First-principles data

DFT (PBEsol) run on NiPd2PtSi4 [Pm, no. 6] finished: ΔEf = -0.63 eV atom⁻¹
DFT (PBEsol) run on BSe4V [Cmmm, no. 65], 15 GPa finished: atomic volume = 15.9 Å^3/atom
LAK run on W3TaS4Se4 [P3m1] finished: calculated band gap = 0.00 eV
PET-OMat-S (machine-learned potential) run on AlC2Nb [P3m1, no. 156] finished: elastic stiffness c44 = 67.40 GPa
revPBE+D3 run on CdMgO3Zn [P3m1, no. 156], under uniaxial strain of +3% in the [0001] direction finished: atomic volume = 13.9 Å^3/atom
PBEsol+D3(BJ)-ATM run on LiOH [P4/nmm], -2.4% uniaxial strain along [110], other dimensions held (remark: without LO-TO splitting) finished: highest phonon wavenumber at q = 0 (without LO–TO splitting) = 3736 cm⁻¹ [lab value: unstrained LiOH (P4/nmm): highest zone-centre phonon 3678 cm⁻¹ (powder, infrared absorption)]
DFT-LDA run on GaGe2SbTe5 [P3m1, no. 156], (0001) in-plane biaxial strain of +3% (remark: doubtful) finished: density of electronic states g(E) within roughly 0.2 eV on either side of the Fermi level = 0.231 states/eV per atom
r2SCAN meta-GGA run on HfSe2, freestanding sheet finished: hole effective mass mh* harmonically averaged over directions = 0.199 m_e
PET-OMAD-S (machine-learned potential) run on C4SiSn3 [P-43m, no. 215] finished: B0 = 148 GPa
DFT (PBEsol) run on BRe3 [Cmcm, no. 63], 15 GPa finished: density of electronic states g(E) within roughly 0.2 eV on either side of the Fermi level = 0.526 states/eV per atom
PET-OMAD-S (machine-learned potential) run on GeSi9 [R3m, no. 160], (0001) in-plane biaxial strain of -1.5% finished: atomic volume = 19.8 Å^3/atom
PET-OMat-S (machine-learned potential) run on N2Zr3 [R3m, no. 160] finished: GH = 57.91 GPa, modulus of elasticity (Hill average) = 155.5 GPa, elastic stiffness c11 = 302.4 GPa, elastic stiffness c12 = 95.51 GPa, elastic stiffness c13 = 92.24 GPa, elastic stiffness c33 = 316.7 GPa
PET-MAD-S 1.6 (machine-learned potential) run on Cd2Hf [P6_3/mmc, no. 194], (0001) in-plane biaxial strain of +2% finished: strain-induced change in total energy = 10.18 meV atom⁻¹, average in-plane stress (tensile positive) = 3.845 GPa
r2SCAN meta-GGA run on In3Y [Fm-3m, no. 225], 3 GPa finished: atomic volume = 24.8 Å^3/atom [lab value: In3Y (Pm-3m) at ambient pressure: volume 24.33 Å³/atom (diffraction)]
DFT (PBEsol) run on GeHf3Ni3Si2 [P-62m, no. 189], 12 GPa finished: atomic volume = 13.8 Å^3/atom
DFT (PBEsol) run on cubic AlLaO3, (001) in-plane biaxial strain of +0.8% finished: strain-induced change in total energy = 1.518 meV atom⁻¹, average in-plane stress (tensile positive) = 3.074 GPa
DFT (PBEsol) run on Al2As3Ga [Imm2, no. 44] finished: ΔEf = -0.39 eV atom⁻¹
r2SCAN meta-GGA run on Ag2AuIn [P-6m2, no. 187] finished: density of electronic states g(E) within roughly 0.2 eV on either side of the Fermi level = 0.249 states/eV per atom
DFT (PBEsol) run on CdO2Zn [R3m, no. 160], under uniaxial strain of +2% in the [0001] direction finished: atomic volume = 13.8 Å^3/atom
SevenNet-0 (machine-learned potential) run on LaMoP3 [Ama2] (remark: doubtful: it relaxed to a cell whose proportions differ from the given one's by over 8%; without LO-TO splitting) finished: highest phonon wavenumber at q = 0 (without LO–TO splitting) = 388 cm⁻¹
MACE-MPA-0 (machine-learned potential) run on Au3NiSn4 [Pmma, no. 51] (remark: without LO-TO splitting) finished: highest phonon wavenumber at q = 0 (without LO–TO splitting) = 214 cm⁻¹
RPBE run on Sn3N4 [I-43d] (remark: doubtful: it includes the strain energy of another functional's geometry) finished: ΔEf = 0.52 eV atom⁻¹
PET-MAD-S 1.6 (machine-learned potential) run on Ge2SSb2SeTe3 [Cm, no. 8], 8 GPa finished: atomic volume = 25.0 Å^3/atom
r2SCAN meta-GGA run on MgN2RbSc [P-4m2, no. 115] finished: electron band mass = 0.41 m_e
PW91 run on C2SiW [P3m1, no. 156] finished: atomic volume = 11.9 Å^3/atom
DFT (PBEsol) run on Co5RhW2 [Amm2, no. 38], +3% (100) biaxial strain, out-of-plane dimension fixed finished: net spin moment = 0.22 μ_B/atom
DFT (PBEsol) run on Cd4MgSe5 [I-4m2, no. 119], under uniaxial strain of +1% in the [110] direction finished: ⟨ε⊥⟩ = -0.421 %
r2SCAN meta-GGA run on Au5Sn [R32], -0.8% biaxial strain in the (10-10) plane finished: atomic volume = 18.4 Å^3/atom [lab value: unstrained Au5Sn (R32): volume 17.88 Å³/atom (diffraction)]
SCAN run on SnGe3Te4 [Cm], +1.2% biaxial strain in the (001) plane (remark: doubtful) finished: hole effective mass mh* harmonically averaged over directions = 0.077 m_e
DFT (PBE) run on Al2CuPd [P-3m1, no. 164] finished: density of electronic states g(E) within roughly 0.2 eV on either side of the Fermi level = 0.463 states/eV per atom, mean Fermi velocity ⟨vF⟩ = 8.061 10⁵ m/s
DFT (PBEsol) run on NbTi2VO8 [Cm] finished: ΔEf = -2.87 eV atom⁻¹
WC run on alpha-quartz O2Si finished: calculated band gap = 5.66 eV [lab value: band gap 9.0 eV (quartz, approximate)]